DFT results

Calculations on tetragonal Ta-Nb-Ru compound Ta₂NbRu in P4/mmm (-0.75% biaxial strain in the (100) plane) with DFT (LDA) yield a volume per atom of 15.9 Å^3/atom. Calculations on monoclinic barium oxide BaO₄ in P2/m with r²SCAN+D3(BJ) yield a volume per atom of 15.2 Å^3/atom. Calculations on trigonal La-Ag-In compound La₂AgIn₃ in P3m1 (at 3 GPa) with hybrid DFT (HSE06) yield a volume per atom of 26.5 Å^3/atom. Calculations on trigonal zinc gallium tin oxide ZnGa₂SnO₆ in P3̄m1 with rVV10 yield a volume per atom of 12.2 Å^3/atom. With SevenNet-0 (machine-learned potential), we obtain for tetragonal Sr₂InO₃F in P4/nmm a volume per atom of 16.3 Å^3/atom. With hybrid DFT (HSE06), we obtain for orthorhombic SrYAgSeTe₂ in Cmcm a volume per atom of 28.9 Å^3/atom. With r²SCAN-L, we obtain for Ag3Si in P63/mmc a volume per atom of 17.1 Å^3/atom. Calculations on orthorhombic gallium aluminum antimonide GaAl₂Sb₃ in C222₁ with DFT (r2SCAN) yield a volume per atom of 29.3 Å^3/atom. Calculations on 1T-SiTe2 in P-3m1 with DFT (LDA) yield a volume per atom of 26.2 Å^3/atom. Calculations on hexagonal zirconium vanadium carbide Zr₂VC in P6̄m2 with DFT-PBEsol yield a volume per atom of 15.7 Å^3/atom. Calculations on tetragonal Ti-Al compound Ti₃Al in I4/mmm with DFT-PBEsol yield a volume per atom of 16.2 Å^3/atom. In experiments on Ti3Al (P63/mmc), the volume is 16.72 Å³/atom (300 K, diffraction). Calculations on cubic Ta-Nb-Mo-Au compound TaNbMoAu in F4̄3m with mBEEF yield a volume per atom of 16.8 Å^3/atom.